Ge1 Se1 Sn3 Te3 [R3m, No. 160]; DFT-PBEsol; ρ: 6.384 g cm⁻³; mean nearest-neighbour distance: 2.887 angstrom; unit-cell parameter a: 8.660 angstrom; lattice constant c: 10.70 angstrom; avg. distance from Te to its 6 NNs: 3.077 angstrom; avg. distance from Se to its 6 NNs: 3.072 angstrom
As2 In4 P1 Sb1 [P-42m, No. 111]; DFT-r2SCAN; ρ: 5.381 g cm⁻³; mean nearest-neighbour distance: 2.637 angstrom; unit-cell parameter a: 6.176 angstrom; lattice constant c: 6.162 angstrom; avg. distance from P to its 4 NNs: 2.600 angstrom; avg. distance from As to its 4 NNs: 2.661 angstrom
Co4 Ge3 Hf1 Si1 Zr1 [Amm2, No. 38]; DFT-PBEsol; ρ: 8.967 g cm⁻³; mean nearest-neighbour distance: 2.372 angstrom; unit-cell parameter a: 5.317 angstrom; b: 5.312 angstrom; lattice constant c: 9.853 angstrom; avg. distance from Si to its 5 NNs: 2.245 angstrom
Zn12SeSTe10 [P1]; DFT-r2SCAN; ρ: 5.528 g cm⁻³; mean nearest-neighbour distance: 2.544 angstrom; unit-cell parameter a: 7.363 angstrom; b: 9.512 angstrom; lattice constant c: 10.42 angstrom; avg. distance from Se to its 4 NNs: 2.488 angstrom
K4Se5S [Cm]; DFT-PBEsol; ρ: 3.337 g cm⁻³; mean nearest-neighbour distance: 2.690 angstrom; unit-cell parameter a: 10.51 angstrom; b: 7.428 angstrom; lattice constant c: 7.433 angstrom; β (conventional cell): 90.66 deg
Cl12 Cs4 Pb3 Sn1 [Im-3m, No. 229]; DFT-PBEsol; ρ: 4.032 g cm⁻³; mean nearest-neighbour distance: 3.016 angstrom; unit-cell parameter a: 11.18 angstrom; avg. distance from Pb to its 6 NNs: 2.806 angstrom; avg. distance from Sn to its 6 NNs: 2.764 angstrom
Ge3 Pd5 Pt1 [Amm2, No. 38]; DFT-r2SCAN; ρ: 11.48 g cm⁻³; mean nearest-neighbour distance: 2.519 angstrom; unit-cell parameter a: 3.583 angstrom; b: 11.49 angstrom; lattice constant c: 6.640 angstrom; avg. distance from Pt to its 10 NNs: 2.762 angstrom
β-YDS; DFT-PBE; ρ: 3.920 g cm⁻³; mean nearest-neighbour distance: 1.756 angstrom; unit-cell parameter a: 6.914 angstrom; b: 9.063 angstrom; lattice constant c: 4.782 angstrom; β (conventional cell): 102.0 deg [expt.: density = 4.02 g/cm³ (β, theoretical (X-ray) density), a = 6.875, b = 8.97, c = 4.721 Å (powder diffraction, on the paper's own axes)]